First-principles data

Task: estimate the TPSS result for InAlPSb (space group P-4m2).
Answer: computed band gap 0.25 eV

When NbNaO3 (R3c) is measured, a = 5.486, c = 13.73 Å (84 K, diffraction). When NbNaO3 (orthorhombic, Pbcm) is measured, the density is 4.55 g/cm³.
Q: What does r2SCAN meta-GGA give for NbNaO$_{3}$ (space group R3c)?
A: The density is 4.559 g/cm³, the mean distance to the nearest neighbour is 1.986 Å, the lattice constant a is 5.482 Å, the lattice constant c is 13.76 Å and the shortest distance from Nb to another atom is 1.887 Å.

Experimentally, PbTe (Fm-3m) has a band gap of 0.29 eV (cubic, 300 K).
Task: estimate the HSE06@PBE result for rock-salt PbTe.
Answer: computed band gap 1.14 eV

Q: What does DFT (PBEsol) give for WTiHf$_{2}$O$_{8}$ (space group Pmmm) (ε_[100] = +2.4%, uniaxial) (remark: doubtful)?
A: The largest spin moment on one atom is 0.694 μB and the energy relative to the unstrained cell is 6.633 meV/atom.